selenium monobromide (Aea2) by DFT-r2SCAN (remark: doubtful) → hole conductivity effective mass (directional harmonic mean) 1.431 m_e
AuTlTe2 (I-4m2), -0.75% biaxial strain in the (001) plane by revPBE (remark: doubtful: the average over energy may be far from the value at the Fermi level itself, and can even change the other way) → near-Fermi-level density of states (DOS, window half-width ≈ 0.2 eV) 0.486 states/eV per atom
hexagonal lutetium oxide, on the lattice of Y2O3 by DFT (LDA) → theoretical E<sub>g</sub> (direct) 3.556 eV; vs measured: unstrained Lu2O3 (Ia-3): band gap 5.79 eV (optical spectra)
rock-salt chromium nitride by DFT-PBE (remark: not the ground state) → volume 8.9 Å3/atom; vs measured: volume 8.92 Å³/atom (diffraction)
CrZrCN (R3m), -1.5% biaxial strain in the (0001) plane by DFT (LDA) (remark: not the ground state) → magnetic moment 0.46 μB per atom
InGaPAs (Pmm2) by HSE06+SOC → theoretical E<sub>g</sub> (direct) 1.103 eV
In<sub>2</sub>Al<sub>3</sub>N<sub>2</sub>As<sub>3</sub> (R3m) by optB88-vdW → ΔH<sub>f</sub> -0.32 eV atom⁻¹
Ti2PtPdSi4 (Pm), -1.2% biaxial strain in the (100) plane by DFT-PBE → unit cell dimension a 5.635 Å, b-axis lattice constant 3.701 Å, unit cell dimension c 6.005 Å, crystal density 6.756 g/cc, avg. NN distance r<sub>NN</sub> 2.476 Å, shortest center-to-vertex distance in the Ti coordination polyhedron 2.531 Å
Pb2SnTiO6 (P4mm) by MACE-MPA-0 (machine-learned potential) (remark: without LO-TO splitting) → highest Γ-point phonon frequency 828 cm⁻¹
Ag<sub>2</sub>In<sub>2</sub>Sn (Cm), +1% biaxial strain in the (100) plane by DFT-PBEsol → unit cell dimension a 9.788 Å, b-axis lattice constant 4.332 Å, unit cell dimension c 6.827 Å, crystal density 8.759 g/cc, avg. NN distance r<sub>NN</sub> 2.987 Å, shortest center-to-vertex distance in the In coordination polyhedron 2.952 Å
cotunnite (lead chloride), +1.5% biaxial strain in the (001) plane by PBE0@PBE → theoretical E<sub>g</sub> (direct) 5.688 eV; vs measured: PbCl2 (Pnma): band gap 4.86 eV (probably a direct gap, at an unstated temperature, from optical spectra, on microcrystals embedded in NaCl)
ordered Sn<sub>0.3125</sub>Ge<sub>0.6875</sub> (Pmm2), -0.75% biaxial strain in the (010) plane by DFT (LDA) → near-Fermi-level density of states (DOS, window half-width ≈ 0.4 eV) 0.058 states/eV per atom
ordered Zr<sub>0.25</sub>Hf<sub>0.75</sub>O<sub>2</sub> (Cm) by DFT (LDA) → conduction-band effective mass 0.62 m_e
ScInSi2O7 (C2), +2% biaxial strain in the (010) plane, other dimensions held by DFT-PBEsol → conduction-band effective mass 0.51 m_e
AgGaOTe (R3m) by DFT-PBEsol → near-Fermi-level density of states (DOS, window half-width ≈ 0.2 eV) 0.307 states/eV per atom
AgS4Cl (I41/amd) by DFT-PBEsol (remark: doubtful: the cell's symmetry or starting geometry may have kept it from a lower structure) → ΔH<sub>f</sub> 0.28 eV atom⁻¹